NaRb2TeF [P4/mmm] by HSE => theoretical bandgap 2.14 eV
MnZrF6 [R-3], using the MnVF6 cell parameters by BLYP => net magnetic moment μ 0.62 μB/atom
chalcopyrite ZnGeP2 [I-42d], +1.12% shear strain between [100] and [001] by PET-MAD-S 1.6 (machine-learned potential) => energy difference ΔE with respect to the unstrained lattice 0.441 meV atom⁻¹, τ_shear 0.659 GPa
Zn5TeSe4 [Immm] by PBEsol+D3(BJ) => theoretical bandgap 0.00 eV
In3Te4 [R-3m], +0.75% strain applied along the [1-100] axis by r2SCAN+D3(BJ) => cell parameter a 4.291 Å, unit-cell parameter c 41.16 Å, crystal density 6.519 g/cm3, average distance from each atom to its closest neighbor 2.932 Å, shortest In–neighbor distance in the first coordination shell 2.865 Å, longest In bond length in the first coordination shell 3.240 Å; vs measured: unstrained In3Te4 (hR7, R-3m): a = 4.27, c = 40.9 Å
Hf3NbCN3 [Pmmm] by DFT-LDA => ΔHf -1.94 eV per atom
Ba3Zn2As4 [C2/m] by r2SCAN+SOC => atomic volume 28.1 Å^3/atom; vs measured: volume = 28.08 Å³/atom (296 K, diffraction)
Ti3Cu [Pm-3n] by DFT-LDA => electronic density of states near the Fermi level (within about 0.2 eV) 1.280 states/eV per atom, Voigt–Reuss–Hill shear modulus 59.40 GPa, Young's modulus E in the Hill approximation 156.7 GPa, C11 249.4 GPa, C12 91.36 GPa, C44 49.00 GPa
TaSi2C3 [P3m1] by r²SCAN => cell parameter a 3.164 Å, unit-cell parameter c 8.050 Å, crystal density 6.500 g/cm3, average distance from each atom to its closest neighbor 1.931 Å
CaCo2P2 [I4/mmm] by GGA-PBEsol => net magnetic moment μ 0.21 μB/atom
hexagonal-diamond Ge [P63/mmc], +0.8% biaxial strain in the (0001) plane by r²SCAN => energy difference ΔE with respect to the unstrained lattice 1.304 meV atom⁻¹, average in-plane stress (tensile positive) 1.342 GPa
LaGaSe2 [P2_1], external pressure of 1 GPa by r²SCAN => theoretical bandgap 0.95 eV
Sc4Si3Ge [Cm] by PET-OMAD-S (machine-learned potential) => polycrystalline transverse sound velocity 4.173 km s⁻¹, θD from the mean sound velocity 526.1 K
2H-MoTe2 [P6_3/mmc] by TASK => theoretical bandgap 1.08 eV; vs measured: band gap = 1.0 eV (indirect, bulk)
In2Ga2N3Sb [R3m] by AM05 => electronic density of states near the Fermi level (within about 0.2 eV) 0.142 states/eV per atom
Ba3CaFe2O9 [P-3m1] by GGA-PBEsol (remark: not the ground state) => net magnetic moment μ 0.40 μB/atom
Ba3Ga2O6 [I4/mmm] by SevenNet-0 (machine-learned potential) (remark: without LO-TO splitting) => highest phonon wavenumber at q = 0 (without LO–TO splitting) 552 1/cm
K3Ag3As2 [R-3m] by r²SCAN (remark: without LO-TO splitting) => highest phonon wavenumber at q = 0 (without LO–TO splitting) 237 1/cm
TlCdRhCl6 [P312] by HISS+SOC => electron effective mass m* 0.99 m0
HgCu4 [I4/m], under uniaxial strain of +2% in the [110] direction, other dimensions fixed by SG4 => electronic density of states near the Fermi level (within about 0.2 eV) 0.289 states/eV per atom, energy difference ΔE with respect to the unstrained lattice 2.406 meV atom⁻¹, applied uniaxial stress (σ > 0 for tension) 3.394 GPa
stannite-type Cu2HgSnSe4 by r²SCAN => cell parameter a 5.864 Å, unit-cell parameter c 11.48 Å, crystal density 6.410 g/cm3, average distance from each atom to its closest neighbor 2.473 Å, avg. distance from Cu to its 4 NNs 2.418 Å; vs measured: a = 5.825 Å (tetragonal), density = 6.47 g/cm³ (tetragonal)
CdRhNiPb [F-43m] by GGA-PBEsol => atomic volume 16.3 Å^3/atom
K2Li2TiSe4 [C222], shear strain of +1.5% between the [100] and [001] directions by r²SCAN => static dielectric constant ε0 10.7
BaPb3O4 [I4mm], using the SrPb3O4 cell parameters by HSE => theoretical minimum direct band gap 3.402 eV
CaScCu2Pb2 [P-3m1], +1.5% equibiaxial strain in (0001) by DFT-LDA => lowest ω_opt(Γ) (< 0 if imaginary) 60.61 1/cm
CdHgSeTe [P3m1] by PET-OMat-S (machine-learned potential) => C44 11.99 GPa, ν (Hill average) 0.338, aggregate compressional wave velocity VP 2.935 km s⁻¹, polycrystalline transverse sound velocity 1.451 km s⁻¹, θD from the mean sound velocity 150.4 K
MnZnSe2 [P-4m2] by MGGAC => largest on-site spin moment 4.306 μ_B
Heusler ZrPd2Al, (001) biaxial strain, ε∥ = +3%, ε⊥ = 0 by MACE-MPA-0 (machine-learned potential) (remark: without LO-TO splitting) => highest phonon wavenumber at q = 0 (without LO–TO splitting) 202 1/cm
β-HfMo2O8 [C2/c], -1.5% strain applied along the [100] axis by HSE => atomic volume 13.0 Å^3/atom
rhombohedral BaTiO3, +2.4% equibiaxial strain in (0001) by r²SCAN => atomic volume 13.6 Å^3/atom; vs measured: unstrained BaTiO3 (R3m): volume = 12.84 Å³/atom (diffraction)
TiNbWN3 [P-6] by GGA-PBEsol => B0 349 GPa
YHfAg4 [Cmmm] by r²SCAN => bulk resistivity at room temperature 19.1 micro-ohm cm